First-principles data

At the MACE-MPA-0 (machine-learned potential) level, Li4Ag2ZnGa (R3m) shows a modulus of rigidity (Hill average) of 20.69 GPa, a Young's modulus E in the Hill approximation of 53.57 GPa, an elastic stiffness c11 of 86.40 GPa, an elastic stiffness c12 of 27.93 GPa, an elastic stiffness c13 of 17.00 GPa and an elastic stiffness c33 of 94.53 GPa. Measurements on Sc2Si2O7 (C2/m) find a Young's modulus of 229 GPa (beta (type C), ceramic, 300 K, nanoindentation). According to rigid-ion Morse (force field), thortveitite (Sc2Si2O7) has a modulus of rigidity (Hill average) of 84.29 GPa, a Young's modulus E in the Hill approximation of 217.7 GPa, a Poisson's ratio from the Hill-averaged bulk and shear moduli of 0.291, a longitudinal wave velocity of the polycrystalline aggregate of 9.259 km/s, an isotropic aggregate V_S of 5.022 km/s and a θ_D from the mean sound velocity of 735.8 K. Experiment gives SiO2 (amorphous) a Poisson's ratio of 0.17 and a transverse speed of sound of 3.78 km/s (290 K). Experiment gives SiO2 (amorphous, fused quartz) a longitudinal speed of sound of 5.96 km/s (isotropic glass). Experiment gives SiO2 (amorphous, vitreous) a shear modulus of 31 GPa (298 K) and a Young's modulus of 73 GPa (298 K). At the GGA-PBE level, SiO2 (Pna21, orthorhombic) shows a modulus of rigidity (Hill average) of 32.43 GPa, a Young's modulus E in the Hill approximation of 61.63 GPa, a Poisson's ratio from the Hill-averaged bulk and shear moduli of -0.050, a longitudinal wave velocity of the polycrystalline aggregate of 5.382 km/s and an isotropic aggregate V_S of 3.895 km/s. According to PET-OMAD-S (machine-learned potential), Au4InGe (R3, rhombohedral) has a modulus of rigidity (Hill average) of 13.80 GPa, a Young's modulus E in the Hill approximation of 39.84 GPa, an elastic stiffness c11 of 121.0 GPa, an elastic stiffness c12 of 109.3 GPa, an elastic stiffness c13 of 114.9 GPa and an elastic stiffness c33 of 170.0 GPa. According to PET-MAD-S 1.6 (machine-learned potential), YAl3In2N6 (P3m1, trigonal) has a modulus of rigidity (Hill average) of 124.9 GPa, a Young's modulus E in the Hill approximation of 313.0 GPa, an elastic stiffness c11 of 396.8 GPa, an elastic stiffness c12 of 152.4 GPa, an elastic stiffness c13 of 80.80 GPa and an elastic stiffness c33 of 476.5 GPa. According to PET-OMat-S (machine-learned potential), YNi4Al8 (I4/mmm, tetragonal) has a modulus of rigidity (Hill average) of 80.08 GPa, a Young's modulus E in the Hill approximation of 195.9 GPa, an elastic stiffness c11 of 254.2 GPa, an elastic stiffness c12 of 60.90 GPa, an elastic stiffness c13 of 49.96 GPa and an elastic stiffness c33 of 234.2 GPa. At the SevenNet-0 (machine-learned potential) level, ordered Ge1.5Si1.5N4 (C2, monoclinic) shows a modulus of rigidity (Hill average) of 114.2 GPa, a Young's modulus E in the Hill approximation of 292.2 GPa, a Poisson's ratio from the Hill-averaged bulk and shear moduli of 0.279, a H_V (empirical estimate) of 17.25 GPa, a longitudinal wave velocity of the polycrystalline aggregate of 8.974 km/s and an isotropic aggregate V_S of 4.970 km/s. According to GGA-PBEsol, GaAlPSb (P3m1) (remark: doubtful) has a modulus of rigidity (Hill average) of 33.61 GPa, a Young's modulus E in the Hill approximation of 85.50 GPa, an elastic stiffness c11 of 107.9 GPa, an elastic stiffness c12 of 40.52 GPa, an elastic stiffness c13 of 30.92 GPa and an elastic stiffness c33 of 143.6 GPa. According to PET-OMAD-S (machine-learned potential), TlAlBi2 (P4/mmm, tetragonal) has a modulus of rigidity (Hill average) of 12.36 GPa, a Young's modulus E in the Hill approximation of 34.27 GPa, an elastic stiffness c11 of 64.91 GPa, an elastic stiffness c12 of 49.07 GPa, an elastic stiffness c13 of 44.17 GPa and an elastic stiffness c33 of 52.64 GPa. At the GGA-PBE level, cubic CsLiMoO4 shows a modulus of rigidity (Hill average) of 11.83 GPa, a Young's modulus E in the Hill approximation of 31.58 GPa, an elastic stiffness c11 of 40.08 GPa, an elastic stiffness c12 of 27.66 GPa and an elastic stiffness c44 of 18.20 GPa. At the GGA-PBEsol level, GaAl2N3 (I-4m2) shows a modulus of rigidity (Hill average) of 114.3 GPa, a Young's modulus E in the Hill approximation of 287.5 GPa, an elastic stiffness c11 of 390.4 GPa, an elastic stiffness c12 of 49.33 GPa and an elastic stiffness c13 of 155.4 GPa. At the rigid-ion Morse (force field) level, ordered Ba0.5Sr0.5ZrO3 (P4/mmm, tetragonal) shows a modulus of rigidity (Hill average) of 101.7 GPa, a Young's modulus E in the Hill approximation of 257.0 GPa, an elastic stiffness c11 of 387.0 GPa, an elastic stiffness c12 of 78.61 GPa, an elastic stiffness c13 of 77.21 GPa and an elastic stiffness c33 of 387.9 GPa.